DFT results

r²SCAN gives the (0 0 1) face of barium vanadium oxide (BaV3O8) in #11 a surface energy of 0.47 J/m2.

r²SCAN predicts that TbMg in Fd-3m (remark: 4f moments left out) has a magnetic moment of 0.00 μB per atom.

r²SCAN predicts that the (111) surface of Hf2MoIr in Fm-3m has a surface energy of 2.76 J/m2.

In the lab, Bi2O2(SeO3) (Aem2) shows a volume of 15.91 Å³/atom (293 K, diffraction). r2SCAN+rVV10 gives α-Bi2O2(SeO3) a mean atomic volume of 15.7 A^3/atom.